Computed values

Task: estimate the DFT (r2SCAN) result for Ga5BSb6 in Pmm2, no. 25.
Answer: lowest optical phonon at the zone centre (negative if imaginary) 46.41 cm⁻¹, mean lattice thermal conductivity at 300 K 21.54 W/(m K) and mean lattice thermal conductivity at 300 K with a single isotope of each element 21.99 W/(m K)

Q: What does DD-r2SCANH give for ceria (CeO2) (+2% biaxial strain in the (001) plane, other dimensions held)?
A: The calculated band gap is 3.05 eV.
Experimentally, unstrained CeO2 (cubic, Fm-3m) has a band gap of 3.2 eV.

Task: estimate the DFT-PBEsol result for Li5NaCl3Br3 in P1, no. 1.
Answer: mean electron mass 0.45 m_e

Task: estimate the hybrid DFT (HSE06) result for Pb4SSe2Te in R3m (at 4 GPa) (remark: without LO-TO splitting).
Answer: top optical phonon 217 cm-1

Q: What does PBEsol+D3(BJ) give for In3ZnBa2 in Cm, no. 8 (remark: doubtful: it includes the strain energy of another functional's geometry)?
A: The energy of formation is -0.43 eV/atom.

Task: estimate the PBEsol+D3 result for gray Se (-0.8% biaxial strain in the (11-20) plane) (remark: doubtful: it relaxed to a cell whose proportions differ from the given one's by over 8%).
Answer: volume 22.8 Å³/atom
Experiment gives unstrained Se (P3121) a volume of 27.26 Å³/atom (diffraction).

Q: What does PET-OMAD-S (machine-learned potential) give for InAgTe2 in R3m, no. 160 (remark: without LO-TO splitting)?
A: The top optical phonon is 185 cm-1.
In the lab, InAgTe2 (I-42d) shows a highest zone-centre phonon of 168 cm⁻¹ (far-infrared reflectivity).

Q: What does PET-MAD-S 1.6+D3(BJ) (machine-learned potential) give for AcGaF6 in R-3m?
A: The bulk modulus is 110 GPa.

Q: What does LAK give for rock-salt ZrN in Fm-3m?
A: The density of states within about 0.4 eV of the Fermi level is 0.332 states/eV per atom.

Q: What does DFT-PBEsol give for Cd2MgO3 in P-3m1, no. 164 (+1.5% biaxial strain in the (0001) plane)?
A: The energy relative to the unstrained cell is 3.618 meV/atom and the mean in-plane stress, positive in tension is 3.397 GPa.

Q: What does DFT (r2SCAN) give for Ti3Ta2Ge in R-3m, no. 166 (on the lattice of Ta2V3Ge)?
A: The mean distance to the nearest neighbour is 2.631 Å and the mean distance from the Ti site to its 6 nearest neighbours is 2.502 Å.

Q: What does hybrid DFT (HSE06) give for BiMn2S in C2/m, no. 12?
A: The volume is 21.5 Å³/atom.

Q: What does DFT-PBEsol give for Ni3Ca2SrSi6 in C2/m, no. 12?
A: The density of states within about 0.4 eV of the Fermi level is 0.353 states/eV per atom, the highest zone-centre vibration of the computed cell is 370.7 cm⁻¹ and the energy of mixing from SrNiSi2 and CaNiSi2 in the R-3m structure is 4.808 meV/atom.

Task: estimate the LDA+SOC result for MgCa3O in Pm-3m, no. 221 (on the lattice of Ba3MgO).
Answer: density of states within about 0.2 eV of the Fermi level 0.622 states/eV per atom

Q: What does PBEsol+DMFT give for Ni3Sn in Pm-3m (on the lattice of Ni3Ga)?
A: The largest lasting moment of a d shell in the paramagnet is 0.062 μB, the largest instantaneous moment of a d shell is 0.958 μB and the mass enhancement of the quasiparticles is 1.417.

Task: estimate the DFT (r2SCAN) result for InNa2PS4 in I-42m, no. 121 (remark: without LO-TO splitting).
Answer: top optical phonon 527 cm-1

Q: What does DFT-PBEsol give for InLuB2O6 in R-3, no. 148?
A: The elastic constant C13 is 112.2 GPa, the elastic constant C33 is 179.4 GPa, the elastic constant C44 is 69.85 GPa, the Poisson's ratio (Hill average) is 0.311, the longitudinal speed of sound in a polycrystal is 6.355 km/s and the transverse speed of sound in a polycrystal is 3.327 km/s.

Task: estimate the DFT (r2SCAN) result for ordered Rb0.6Li0.4I in Immm, no. 71.
Answer: volume 38.8 Å³/atom

Task: estimate the PET-OMat-S (machine-learned potential) result for MnSr2O2Cl2 in I4/mmm, no. 139 (-1.6% uniaxial strain along [001]) (remark: without LO-TO splitting).
Answer: top optical phonon 493 cm-1

Task: estimate the DFT-PBEsol result for AlIn5N3P3 in P3m1, no. 156 (+1.8% shear strain between [0001] and [1-100]).
Answer: density of states within about 0.4 eV of the Fermi level 0.068 states/eV per atom, energy relative to the unstrained cell 0.576 meV/atom and shear stress 0.535 GPa

Q: What does hybrid DFT (HSE06) give for SnCdLi2Br6 in R3, no. 146 (-1.5% biaxial strain in the (10-10) plane)?
A: The lattice constant c is 19.06 Å, the density is 4.375 g/cm³, the mean distance to the nearest neighbour is 2.717 Å, the shortest distance from Cd to its first shell of neighbours is 2.746 Å, the longest distance from Cd to its first shell of neighbours is 2.853 Å and the strain normal to the (10-10) plane is 1.510 %.

Q: What does DFT (LDA) give for Cd4N2BrI in R-3m, no. 166?
A: The volume is 18.8 Å³/atom.

Task: estimate the GLLB-SC result for B2AsP in P-4m2, no. 115.
Answer: calculated band gap 1.59 eV

Task: estimate the PET-OMat-S (machine-learned potential) result for Pt4Mo in I4/m, no. 87 (+1% biaxial strain in the (001) plane) (remark: without LO-TO splitting).
Answer: top optical phonon 162 cm-1

Q: What does DFT (r2SCAN) give for Ni2La2GeSi in P-6m2, no. 187?
A: The energy of formation is -0.74 eV/atom.

Task: estimate the DFT (r2SCAN) result for Al3PNSb in P3m1.
Answer: energy of formation -0.37 eV/atom

Q: What does DFT (r2SCAN) give for AgRh5 in P4/mmm, no. 123 (at 4 GPa)?
A: The volume is 14.1 Å³/atom.

Q: What does N12-SX give for SnMgSe3 in R-3, no. 148?
A: The calculated band gap is 0.95 eV.

Q: What does PET-OMAD-S (machine-learned potential) give for PdV2N in R3m, no. 160?
A: The energy of formation is -0.85 eV/atom.

Task: estimate the DFT (r2SCAN) result for B2 AlRh (+2% biaxial strain in the (111) plane) (remark: without LO-TO splitting).
Answer: top optical phonon 305 cm-1

Q: What does DFT (r2SCAN) give for InAl3As2Sb2 in R3m?
A: The calculated smallest direct gap is 0.816 eV.

Q: What does DFT-PBEsol give for ordered Mg0.75Zn0.25O in P3m1, no. 156?
A: The lowest optical phonon at the zone centre (negative if imaginary) is 92.11 cm⁻¹, the mean lattice thermal conductivity at 300 K is 38.40 W/(m K), the lattice thermal conductivity across the c axis at 300 K is 47.56 W/(m K), the lattice thermal conductivity along the c axis at 300 K is 20.07 W/(m K) and the mean lattice thermal conductivity at 300 K with a single isotope of each element is 41.66 W/(m K).